{"formula": "Ni3Cd", "sg": "I4/mmm", "xc": "PET-OMat-S (machine-learned potential)", "bulk modulus [GPa]": 154}
{"formula": "Pb2Hg2SSe3", "sg": "R3m", "xc": "HSE06", "volume [Å³ per atom]": 33.1}
{"formula": "Mg2Ti2Ir2InAl", "sg": "P-4m2", "case": "+1% biaxial strain in the (001) plane", "xc": "PBEsol", "volume [Å³ per atom]": 15.7}
{"formula": "BeHgZn3Se5", "sg": "Imm2", "xc": "PET-OMAD-S (machine-learned potential)", "energy of formation [eV per atom]": -0.58}
{"formula": "WTaPd4", "sg": "P4/mmm", "xc": "EAM (force field)", "remark": "doubtful: it relaxed to a cell whose proportions differ from the given one's by over 8%", "volume [Å³ per atom]": 16.1}
{"formula": "Na3BrI2", "sg": "Imm2", "xc": "PBEsol", "remark": "doubtful", "hole mass (harmonic mean over directions) [m_e]": 1.942}
{"formula": "BeZn2Se2Te", "sg": "P3m1", "xc": "HSE06", "volume [Å³ per atom]": 22.9}
{"formula": "C2H6N10O2", "sg": "P-1", "measured": "formation enthalpy 425.7 kJ/mol (oxygen bomb combustion calorimetry)", "xc": "SevenNet-0+D3(BJ) (machine-learned potential)", "remark": "doubtful: it relaxed to a cell whose proportions differ from the given one's by over 8%", "energy of formation [eV per atom]": -0.07}
{"formula": "montroydite (HgO)", "sg": "Pnma", "case": "-0.8% uniaxial strain along [010]", "xc": "rev-vdW-DF2", "hole mass (harmonic mean over directions) [m_e]": 1.272, "median energy of the optical transitions [eV]": 4.925, "energy relative to the unstrained cell [meV/atom]": 0.231, "uniaxial stress, positive in tension [GPa]": -0.343}
{"formula": "CuMn2InTe4", "sg": "I-42m", "xc": "MS-PBEl", "net moment [μB per atom]": 0.00}
{"formula": "Fe2Co2Cu5Au3", "sg": "Cm", "xc": "EAM (force field)", "shear modulus (Hill average) [GPa]": 32.32, "Young's modulus (Hill average) [GPa]": 89.10, "Poisson's ratio (Hill average)": 0.378, "longitudinal speed of sound in a polycrystal [km/s]": 3.690, "transverse speed of sound in a polycrystal [km/s]": 1.633, "elastic Debye temperature [K]": 233.4}
{"formula": "Y5ScIr3Pd3", "sg": "Imm2", "xc": "PBEsol", "remark": "without LO-TO splitting", "top optical phonon [cm⁻¹]": 230}
{"formula": "Ga7N2As3Sb2", "sg": "R3m", "case": "at 0.5 GPa", "xc": "BEEF-vdW", "density of states within about 0.4 eV of the Fermi level [states/eV per atom]": 0.146}
{"formula": "Ba4SnGe3O12", "sg": "P1", "case": "+2% biaxial strain in the (001) plane, other dimensions held", "xc": "HSE06", "theoretical smallest direct gap [eV]": 4.740, "mean in-plane stress, positive in tension [GPa]": 2.121}
{"formula": "hexagonal HfB2", "case": "+3% uniaxial strain along [0001], other dimensions held", "xc": "r²SCAN", "lowest optical phonon at the zone centre (negative if imaginary) [cm⁻¹]": 421.5}
{"formula": "CoPt6Fe5", "sg": "Cmmm", "case": "at 5 GPa", "xc": "EAM (force field)", "volume [Å³ per atom]": 12.6}